Simulation summary

formula; symmetry; system; functional; remark; result; measured
InAsO4; P3_121, No. 152; -; SevenNet-0+D3(BJ) (machine-learned potential); -; "modulus of rigidity (Hill average) 8.19 GPa; E_Hill 21.90 GPa; elastic stiffness c11 28.67 GPa; elastic stiffness c12 16.05 GPa; elastic stiffness c13 14.08 GPa; elastic stiffness c33 65.46 GPa"; -
HfTaO4; Cmmm, No. 65; -; LDA; -; mean density of states in a window of roughly ±0.2 eV centred on EF 0.447 states/eV per atom; -
P-AuBr; -; biaxial ε∥ = +0.8%, (001) plane; PBE+D3(BJ); -; strain perpendicular to the (001) plane -1.027 %; -
CoPSe3; R-3, No. 148; pressurized to 2 GPa; LDA; -; mean density of states in a window of roughly ±0.2 eV centred on EF 0.369 states/eV per atom; -
Sc3InAlN5; Imm2; +1.5% biaxial strain in the (001) plane; PET-OMat-S (machine-learned potential); -; V/N 11.5 Å3/atom; -
Ag2Li2Ta3NbO12; R3, No. 146; biaxial ε∥ = +0.8%, (0001) plane; GGA-PBEsol; -; "a 5.382 Å; unit cell dimension c 27.56 Å; density ρ 7.619 g/cm3; average distance from each atom to its closest neighbor 1.994 Å; shortest Li–X distance (X in the first shell) 2.208 Å; longest Li bond length in the first coordination shell 2.265 Å"; -
AuAgSn3; C2, No. 5; -; r²SCAN; -; "shortest Au–X distance (X in the first shell) 2.775 Å; longest Au bond length in the first coordination shell 2.952 Å"; -
GaTe; -; ultrathin sheet, uniaxial Δa/a0 = +1.5% at fixed transverse dimensions, with a the shortest lattice vector; PBE+D3; -; theoretical VBM–CBM gap 1.45 eV; -
Ga3AlN2P2; P3m1, No. 156; -; HSE; -; theoretical VBM–CBM gap 0.00 eV; -
BaAg2Ga; R-3m, No. 166; -; GGA-PBEsol; -; "a 4.567 Å; unit cell dimension c 17.06 Å; density ρ 6.833 g/cm3; average distance from each atom to its closest neighbor 2.846 Å; shortest Ag–X distance (X in the first shell) 2.682 Å; longest Ag bond length in the first coordination shell 2.814 Å"; -
BaAg3Ga4; P4/mmm, No. 123; in the BaCu3Ga4 lattice; GGA-PBE; -; theoretical VBM–CBM gap 0.00 eV; -
corundum-type Mg4Ta2O9; P-3c1, No. 165; (11-20) biaxial strain, ε∥ = +3%, ε⊥ = 0; HSE06@PBE; -; theoretical VBM–CBM gap 6.13 eV; -
wurtzite ZnS; -; biaxial ε∥ = -1%, (0001) plane; Stillinger-Weber (force field); -; V/N 19.6 Å3/atom; unstrained ZnS (P63mc): volume = 19.81 Å³/atom (diffraction)
Ge3Si3N8; R3, No. 146; under uniaxial strain of -0.75% in the [0001] direction; GGA-PBEsol; -; "hole eff. mass (directional harmonic avg.) 1.408 m₀; strain energy 0.836 meV per atom; uniaxial stress (tension positive) -3.233 GPa"; -
Ge2BiSb3Te8; Cm, No. 8; pressurized to 2 GPa; MACE-MPA-0 (machine-learned potential); -; V/N 29.5 Å3/atom; -
WMoO6; Amm2; +2% biaxial strain in the (001) plane, other dimensions held; GGA-PBEsol; without LO-TO splitting; maximum zone-center phonon frequency (no LO-TO splitting) 900 cm-1; -
NaNbOH3; P-1; at 9 GPa; PET-MAD-S 1.6 (machine-learned potential); -; V/N 9.3 Å3/atom; -
rutile-type WO2; -; biaxial ε∥ = -1%, (110) plane; GGA-PBEsol; -; "a 4.936 Å; unit cell dimension c 2.644 Å; density ρ 11.13 g/cm3; average distance from each atom to its closest neighbor 1.954 Å; shortest O–X distance (X in the first shell) 1.942 Å; longest O bond length in the first coordination shell 2.035 Å"; unstrained WO2 (monoclinic, P21/c): density = 10.8 g/cm³ (298 K)
Na4RuPtSb4; C2/m, No. 12; under uniaxial strain of +2.25% in the [010] direction; r²SCAN; -; longest Ru bond length in the first coordination shell 3.039 Å; -
ZrMoSi4; P2, No. 3; under uniaxial strain of -1.6% in the [001] direction; GGA-PBE; -; "mean density of states in a window of roughly ±0.4 eV centred on EF 0.317 states/eV per atom; strain energy 3.172 meV per atom; uniaxial stress (tension positive) -4.234 GPa"; -
Zn2STe; R3m, No. 160; biaxial ε∥ = +0.8%, (0001) plane; GGA-PBEsol; -; "hole eff. mass (directional harmonic avg.) 0.189 m₀; strain energy 0.945 meV per atom; mean in-plane normal stress in the tension-positive convention 0.921 GPa"; -
BaCaMoWO8; I-4, No. 82; -; r²SCAN; -; theoretical min. direct gap 4.251 eV; -
Ba2SrZr3O9; P4/mmm, No. 123; -; MACE-MPA-0 (machine-learned potential); -; "modulus of rigidity (Hill average) 85.52 GPa; E_Hill 216.0 GPa; elastic stiffness c11 294.2 GPa; elastic stiffness c12 81.63 GPa; elastic stiffness c13 80.17 GPa; elastic stiffness c33 293.1 GPa"; -
MnFeNi6; Fm-3m, No. 225; -; PET-OMat-S (machine-learned potential); -; V/N 11.2 Å3/atom; -